Simulation summary

## AsIn₃P₂ [P6₃mc, No. 186]
r2SCAN+rVV10 results
calculated band gap Eg: 0.86 eV

## Ge₂NiZr [Pmc2₁, No. 26]
DFT (PBE) results
electronic DOS in a window of about ±0.2 eV centered on the Fermi energy: 0.567 states/eV per atom

## As₆Ca₂Fe₆Sr [C2/m, No. 12]
DFT (PBE) results
lattice parameter a: 15.60 Å
cell length b: 5.637 Å
unit-cell parameter c: 6.073 Å
conventional unit-cell parameter β: 106.0 degrees

## HfO₆Sr₂Ti [Amm2, No. 38], -2% biaxial strain parallel to (001)
DFT (PBE) results
maximum first-shell bond length around hafnium: 2.073 Å
ε⊥ (normal to the (001) plane): 1.553 %

## PbCdSSe [P-6m2]
PBEsol+D3(BJ) results
formation enthalpy: -0.30 eV atom⁻¹

## ordered W₀.₇₅Mo₀.₂₅O₃ [P4mm, No. 99]
DFT (r2SCAN) results
remark: doubtful
electron effective mass: 0.26 m_e

## FeSi-type OsSi [P2₁3, No. 198]
DFT (PBE) results
mean atomic volume: 13.7 Å^3/atom
lab value: volume 13.22 Å³/atom (diffraction)

## NbO₈Sc₂Ta [C2, No. 5]
DFT (r2SCAN) results
formation enthalpy: -3.42 eV atom⁻¹

## NbP [I4₁md, No. 109]
DFT (PBEsol) results
mean atomic volume: 15.6 Å^3/atom

## TiTaNbC3 [P-3m1], at 8 GPa
DFT (PBE) results
electronic DOS in a window of about ±0.4 eV centered on the Fermi energy: 0.307 states/eV per atom

## B2 AuCd [Pm-3m, No. 221]
DFT (PBEsol) results
mean atomic volume: 18.3 Å^3/atom
lab value: volume 18.30 Å³/atom (diffraction)

## Sb₂Se₂Te, ultrathin sheet, uniaxial strain εyy = +2.25%, y in-plane and ⊥ shortest lattice vector
r2SCAN+D4 results
IP: 5.67 eV

## rock-salt LaSb [Fm-3m], +1.5% biaxial strain in the (001) plane, other dimensions held
DFT (PBE) results
remark: doubtful
electronic DOS in a window of about ±0.2 eV centered on the Fermi energy: 0.128 states/eV per atom

## Si5Ge2Sn3 [R3m], -3% biaxial strain in the (0001) plane
PET-OMAD-S (machine-learned potential) results
E_strained − E_unstrained: 15.07 meV atom⁻¹
average in-plane stress (tensile positive): -3.256 GPa

## SbO2Br [P4/mmm]
MACE-MPA-0 (machine-learned potential) results
incompressibility: 76 GPa

## HfO₈Si₃ [C2, No. 5]
DFT (PBEsol) results
remark: doubtful
lattice parameter a: 7.423 Å
unit-cell parameter c: 7.481 Å
⟨dNN⟩ (Hf site, 4-fold coordination): 1.943 Å